Computed values

crystal; space group; method; result; observed
B2 YIr; Pm-3m; optB86b-vdW; a-axis lattice constant 3.406 Å; a = 3.4 Å (diffraction)
AgCd2GaS4; Pmn21; DFT (PBEsol); "a-axis lattice constant 8.065 Å; length of lattice vector b 6.882 Å; c 6.575 Å"; a = 8.139, b = 6.939, c = 6.601 Å (293 K, diffraction, on the paper's own axes)
marcasite-type RuAs2; Pnnm; LAK; "a-axis lattice constant 5.493 Å; length of lattice vector b 6.302 Å; c 3.042 Å"; a = 5.41, b = 6.17 Å (on the paper's own axes)
bismuth telluroiodide (BiTeI); P3m1; DFT-LDA; "a-axis lattice constant 4.300 Å; c 6.682 Å"; a = 4.31, c = 6.83 Å (CdI2 type (C6))
Ce2O3; P-3m1; r2SCAN+U; "a-axis lattice constant 3.877 Å; c 6.091 Å"; a = 3.893, c = 6.069 Å
RuGa2; Fddd; DFT (PBE); "a-axis lattice constant 4.785 Å; length of lattice vector b 8.274 Å; c 8.765 Å"; a = 8.19, c = 8.712 Å (orthorhombic TiSi2 type, ceramic, powder XRD, on the paper's own axes)
K2FeGe3Se8; P21; PBE0; "a-axis lattice constant 7.537 Å; length of lattice vector b 13.017 Å; c 17.818 Å; lattice parameter β 97.70 deg"; -
Cu2MnAl Heusler alloy; Fm-3m; MS2; a-axis lattice constant 5.873 Å; a = 5.937 Å (L2_1 Heusler)
AlB2-type manganese diboride; -; PBE0; "a-axis lattice constant 3.029 Å; c 3.120 Å"; a = 3.009, c = 3.037 Å (hexagonal)
orthorhombic iodine; -; BEEF-vdW; "a-axis lattice constant 8.283 Å; length of lattice vector b 4.867 Å; c 9.913 Å"; a = 7.265, c = 9.791 Å (on the paper's own axes)
EuBiW2O9; Pnma; revPBE; "a-axis lattice constant 33.306 Å; length of lattice vector b 5.782 Å; c 4.070 Å"; a = 32.295, b = 5.652, c = 3.985 Å (293 K, diffraction, on the paper's own axes)
argyrodite-type Ag7AsS6; -; r2SCANh; a-axis lattice constant 10.518 Å; a = 10.475 Å (diffraction)